DFT results

1. monoclinic Li$_5$HfP$_3$ in C2/c, #15: PBE cell volume per atom 17.6 A^3/atom
2. tetragonal BaSrZr$_2$O$_6$ in P4/mmm, #123: r2SCAN cell volume per atom 14.6 A^3/atom
3. monoclinic CoNiGeSi in P2$_1$/m, #11, -2% (010) biaxial strain: PBEsol cell volume per atom 12.2 A^3/atom
4. monoclinic HfTiSi$_2$ in P2$_1$/m, #11, uniaxial strain ε = +2% along [010]: PBE cell volume per atom 16.2 A^3/atom
5. CrB-type HfAl: MS2 cell volume per atom 18.6 A^3/atom
6. HfZn in Pm-3m: optB88-vdW cell volume per atom 17.6 A^3/atom
7. rhombohedral La$_2$AlGaO$_6$ in R$\bar{3}$, #148, under an applied pressure of 15 GPa: MACE-MPA-0 (machine-learned potential) cell volume per atom 10.8 A^3/atom
8. trigonal Y$_3$Cr$_5$GeO$_{14}$ in P3, #143: PBE+U cell volume per atom 12.4 A^3/atom
9. trigonal SnGeSSe$_3$ in P3m1, #156, uniaxial strain ε = +1% along [1$\bar{1}$00]: revPBE+D3(BJ) (remark: doubtful: it relaxed to a cell whose proportions differ from the given one's by over 8%) cell volume per atom 22.6 A^3/atom
10. defect chalcopyrite CdAl$_2$S$_4$ in I$\bar{4}$, #82, +1.2% (110) biaxial strain: PBEsol cell volume per atom 22.5 A^3/atom; vs measured: unstrained CdAl2S4 (I-4): volume 22.82 Å³/atom (diffraction)
11. orthorhombic AlB$_5$As$_6$ in Amm2, #38: GFN1-xTB (tight binding) cell volume per atom 17.4 A^3/atom
12. orthorhombic NbTiSi$_2$ in Cmmm, #65: PBE cell volume per atom 15.4 A^3/atom
13. HfZrO4 in R-3m: r2SCAN cell volume per atom 10.8 A^3/atom
14. orthorhombic ZnSiO$_3$ in Ibam, #72: PET-OMat-S (machine-learned potential) cell volume per atom 14.4 A^3/atom; vs measured: ZnSiO3 (C2/c): volume 11.05 Å³/atom (diffraction)
15. Co5Pd in R32, -3% uniaxial strain along [1-100]: EAM (force field) cell volume per atom 11.7 A^3/atom
16. L1₁-ordered PtCu, +0.5% (0001) biaxial strain: LDA cell volume per atom 13.2 A^3/atom